First-principles data

At the r²SCAN level, CeNi4In in F-43m shows a highest magnetic moment on any atom of 0.15 Bohr magnetons, a Js of 0.05 T, an abs((N_↑ − N_↓)/(N_↑ + N_↓)) at EF of 5 % and an energy change from FM to the most stable non-FM ordering of 1 meV per magnetic atom. According to r²SCAN, Y5AgSn3 in P63/mcm has a highest magnetic moment on any atom of 0.23 Bohr magnetons, a Js of 0.08 T, an abs((N_↑ − N_↓)/(N_↑ + N_↓)) at EF of 1 % and an energy change from FM to the most stable non-FM ordering of 3 meV per magnetic atom. According to r²SCAN, BaPd3 in R-3m (remark: the magnetic order is undecided) has a highest magnetic moment on any atom of 0.11 Bohr magnetons, a Js of 0.04 T, an abs((N_↑ − N_↓)/(N_↑ + N_↓)) at EF of 12 % and an energy change from FM to the most stable non-FM ordering of 1 meV per magnetic atom. At the r2SCAN+rVV10 level, K3WP3 in Cmce (remark: the magnetic order is undecided) shows a highest magnetic moment on any atom of 0.30 Bohr magnetons, a Js of 0.00 T, an abs((N_↑ − N_↓)/(N_↑ + N_↓)) at EF of 98 % and an energy change from FM to the most stable non-FM ordering of 0.0 meV per magnetic atom. At the r²SCAN level, NbAsSe2 in R-3m (remark: the magnetic order is undecided) shows a highest magnetic moment on any atom of 0.55 Bohr magnetons, a Js of 0.11 T, an abs((N_↑ − N_↓)/(N_↑ + N_↓)) at EF of 67 % and an energy change from FM to the most stable non-FM ordering of 1 meV per magnetic atom. At the r²SCAN level, NpTe2 in Immm shows a highest magnetic moment on any atom of 3.73 Bohr magnetons and an abs((N_↑ − N_↓)/(N_↑ + N_↓)) at EF of 80 %. According to r²SCAN, HfBe in Cmcm (remark: the magnetic order is undecided) has a highest magnetic moment on any atom of 0.11 Bohr magnetons, a Js of 0.11 T, an abs((N_↑ − N_↓)/(N_↑ + N_↓)) at EF of 28 % and an energy change from FM to the most stable non-FM ordering of 3 meV per magnetic atom. At the r²SCAN level, EuHfN2 in R-3m shows a highest magnetic moment on any atom of 6.49 Bohr magnetons, a Js of 0.00 T, an abs((N_↑ − N_↓)/(N_↑ + N_↓)) at EF of 0.0 % and an energy change from FM to the most stable non-FM ordering of -20 meV per magnetic atom. According to r²SCAN, CaNi3 in R-3m has a highest magnetic moment on any atom of 0.51 Bohr magnetons, a Js of 0.22 T and an abs((N_↑ − N_↓)/(N_↑ + N_↓)) at EF of 53 %. According to r²SCAN, CeRh3B2 in P6/mmm has a highest magnetic moment on any atom of 0.88 Bohr magnetons, a Js of 0.14 T, an abs((N_↑ − N_↓)/(N_↑ + N_↓)) at EF of 5 % and an energy change from FM to the most stable non-FM ordering of 0.0 meV per magnetic atom. Measurements on it find an ordered moment of 0.56 μB (for Ce, polarized neutron diffraction) and a saturation moment per atom of 0.06667 μB (hexagonal, quoted from earlier experiments). At the r²SCAN level, CmCrGe3 in P63/mmc shows a highest magnetic moment on any atom of 6.83 Bohr magnetons, a Js of 0.00 T, an abs((N_↑ − N_↓)/(N_↑ + N_↓)) at EF of 0.0 % and an energy change from FM to the most stable non-FM ordering of -11 meV per magnetic atom. At the GGA-PBE level, KCoS2 in P4/nmm shows a highest magnetic moment on any atom of 1.82 Bohr magnetons, a Js of 0.00 T, an abs((N_↑ − N_↓)/(N_↑ + N_↓)) at EF of 0.0 % and an energy change from FM to the most stable non-FM ordering of -168 meV per magnetic atom. According to GGA-PBE, ReMn2Ni3 in P4/mmm has a highest magnetic moment on any atom of 3.13 Bohr magnetons, a Js of 0.00 T, an abs((N_↑ − N_↓)/(N_↑ + N_↓)) at EF of 0.0 % and an energy change from FM to the most stable non-FM ordering of -376 meV per magnetic atom. At the GGA-PBE level, B19 VPt shows a highest magnetic moment on any atom of 0.83 Bohr magnetons, a Js of 0.00 T, an abs((N_↑ − N_↓)/(N_↑ + N_↓)) at EF of 0.0 % and an energy change from FM to the most stable non-FM ordering of -9 meV per magnetic atom. According to GGA-PBE, LiBa2IrP in P63/mmc has a highest magnetic moment on any atom of 0.61 Bohr magnetons, a Js of 0.08 T, an abs((N_↑ − N_↓)/(N_↑ + N_↓)) at EF of 92 % and an energy change from FM to the most stable non-FM ordering of 13 meV per magnetic atom. At the r²SCAN level, BaNbF6 in R-3m (remark: the magnetic order is undecided) shows a highest magnetic moment on any atom of 0.48 Bohr magnetons, a Js of 0.10 T and an energy change from FM to the most stable non-FM ordering of 0.0 meV per magnetic atom.